We ran hybrid DFT (HSE06) on Ca3Sn2PbTe6 (space group C2/m) and found that its theoretical band gap is 0.75 eV.
When Hg6S5Se (space group P3m1) is calculated with B3PW91 (remark: doubtful: the run may have ended in a false, metastable or unconverged electronic or spin state), the theoretical band gap is 0.34 eV.
When rhombohedral YSc2AlN4 (space group #166) (pressure: 6 GPa) is calculated with revM11, the theoretical band gap is 6.72 eV.
As measured, GaAl2N3 (alloy, P63mc) has a band gap of 4.87 eV (film, optical transmittance and reflectance). We ran hybrid DFT (HSE06) on GaAl2N3 (space group I-4m2) (+0.8% uniaxial strain along [100]) and found that its theoretical band gap is 4.49 eV.
We ran DFT (LDA) on Ge and found that its theoretical band gap is 0.29 eV.
We ran hybrid DFT (HSE06) on orthorhombic ZrHfN2 (space group #51) and found that its theoretical band gap is 0.00 eV.
When trigonal VSnS2Se2 (space group #164) (-2% (0001) biaxial strain) is calculated with HSE06+D3(BJ) (remark: doubtful), the theoretical band gap is 0.23 eV.
When monoclinic Ta6C5 (space group #12) (+2% (001) biaxial strain) is calculated with DFT (r2SCAN), the theoretical band gap is 0.00 eV.